* AsSbBr3I3, free-standing 2D crystal: PBE0@PBE (remark: doubtful) electron affinity 3.33 eV
* PdSbTe in P2_13, No. 198: r2SCAN meta-GGA cell volume per atom 24.1 Å³/atom [measured: volume 23.27 Å³/atom (diffraction)]